DFT results

indium(III) arsenide; PET-OMat-S (machine-learned potential); volume 29.7 Å³ per atom; vs experiment: volume = 27.79 Å³/atom (diffraction)
silver manganese tin sulfide Ag₂MnSnS₄ in I4̄2m, tetragonal; PBEsol; volume 22.6 Å³ per atom
lithium zirconium molybdenum oxide Li₂ZrMoO₄ in P6̄m2, hexagonal; PBE; volume 10.3 Å³ per atom
zirconium platinum selenide ZrPtSe₄ in P3̄m1, trigonal; LDA; density of states within about 0.2 eV of the Fermi level 0.172 states/eV per atom
ScGaO3 in C2/m, -1% uniaxial strain along [100]; PET-OMat-S+D3(BJ) (machine-learned potential); energy relative to the unstrained cell 0.564 meV/atom; uniaxial stress, positive in tension -1.459 GPa
Cu₅FBr₄ in I4/mmm, tetragonal, at 6 GPa; PET-OMat-S (machine-learned potential); volume 17.4 Å³ per atom
WMoO6 in P21, +1.5% uniaxial strain along [100]; PBEsol; uniaxial stress, positive in tension 1.456 GPa
InAl3O6 in Cm; r2SCAN; volume 10.5 Å³ per atom
scandium iron phosphide ScFe₂P₂ in P4/nmm, tetragonal; PBE; lattice constant a 3.836 Å; lattice constant c 8.881 Å
PbSiAs₂ in R3m, rhombohedral; PET-MAD-S 1.6+D3(BJ) (machine-learned potential); volume 29.1 Å³ per atom
sodium thallium iron oxide Na₂Tl₂Fe₂O₇ in P3̄m1, trigonal; PBE+U; volume 16.7 Å³ per atom
titanium orthosilicate in P2, monoclinic; PBEsol; formation energy -2.95 eV per atom